B3LYP run on L12 FePt3 (Pm-3m) finished: Fe spin moment = 3.73 Bohr magnetons, Pt spin moment = 0.55 Bohr magnetons [observed: ordered moment 3.3 μB (for Fe, neutron diffraction)]
PBE run on beta-potassium hexafluoroaluminate finished: cell parameter a = 13.560 Å, lattice parameter c = 8.733 Å
HSE06+D3 run on MnPSe3 (R-3) (remark: D3 may have made this false) finished: calculated bandgap = 2.40 eV [observed: band gap 2.29 eV (295 K, optical transmission)]
rVV10 run on rocksalt silver(I) chloride finished: elastic stiffness c33 = 72.4 GPa, elastic stiffness c44 = 5.5 GPa, elastic stiffness c66 = 5.5 GPa [observed: C44 6.25 GPa (single crystal, 293 K, ultrasonic)]
mTASK run on Cd12Ge17B8O58 (P-4), on the r2SCAN structure finished: calculated lowest direct bandgap = 4.05 eV
r2SCAN+D3 run on wurtzite cadmium selenide (P63mc) finished: bulk modulus B = 54 GPa [observed: bulk modulus 54 GPa (polycrystal, 298 K)]
AM05 run on Ba4Ru3O10 (Cmce) finished: average volume per atom = 14.4 Å^3/atom
vdW-DF2 run on cubic Hf3N4 (I-43d) finished: elastic stiffness c33 = 224 GPa, elastic stiffness c44 = 33.2 GPa, elastic stiffness c66 = 33.2 GPa
B3LYP run on B1 tantalum monocarbide finished: E_f = -0.61 eV atom⁻¹ [observed: formation enthalpy -35 kcal/mol (298 K)]
PBE run on AuCu3-type TmPt3 finished: cell parameter a = 4.089 Å [observed: a = 4.04 Å (diffraction)]
r2SCAN0 run on Ba6SbB3S12 (P21/c), on the r2SCAN+rVV10 structure finished: calculated lowest direct bandgap = 4.28 eV
r2SCAN run on chalcopyrite copper gallium disulfide (I-42d) finished: bulk modulus B = 86 GPa [observed: bulk modulus 94 GPa (chalcopyrite)]
r2SCAN run on n = 2 Ruddlesden–Popper Sr3Ti2O7 finished: average volume per atom = 12.9 Å^3/atom [observed: volume 12.92 Å³/atom (diffraction)]
RPBE run on double perovskite Ba2EuSbO6 finished: cell parameter a = 8.677 Å [observed: a = 8.489 Å]
MS2 run on AgAlTe2 (I-42d) finished: average volume per atom = 29.9 Å^3/atom [observed: volume 29.31 Å³/atom (diffraction)]
r2SCAN run on copper oxysulfate (C2/m) finished: Cu spin moment = 0.66 Bohr magnetons [observed: ordered moment 0.86 μB (monoclinic dolerophanite, for Cu, 1.5 K, neutron powder diffraction)]
r2SCAN+D3 run on C15 LaRh2 (Fd-3m) finished: cell parameter a = 7.609 Å [observed: a = 7.64 Å (experimental value quoted from earlier work)]
RPBE run on scheelite strontium tungstate (I41/a) finished: average volume per atom = 16.1 Å^3/atom
vdW-DF-cx run on europium diselenide (I4/mcm) finished: calculated bandgap = 0.00 eV
LDA run on strontium magnesium fluoride (P21) finished: E_f = -3.97 eV atom⁻¹
QSGW with the vertex run on carbon (Fd-3m), on the r2SCAN structure finished: calculated lowest direct bandgap = 7.65 eV [observed: smallest direct gap 7.0 eV (diamond, approximate, optical spectrum threshold)]
r2SCAN+rVV10 run on alpha-Al2O3 (R-3c) finished: binding energy per atom relative to free atoms = 6.58 eV atom⁻¹ [observed: cohesive energy 731 kcal/mol (corundum)]
PBE+D3 run on rock-salt BaS (Fm-3m) finished: isotropic modulus of rigidity = 25.4 GPa, Young's modulus of a randomly oriented polycrystal = 64.2 GPa, effective isotropic Poisson ratio = 0.261, elastic stiffness c11 = 102 GPa, elastic stiffness c12 = 16.2 GPa, elastic stiffness c13 = 16.2 GPa
LAK run on claudetite (arsenic(III) oxide) finished: calculated bandgap = 4.36 eV [observed: band gap 4.0 eV (monoclinic)]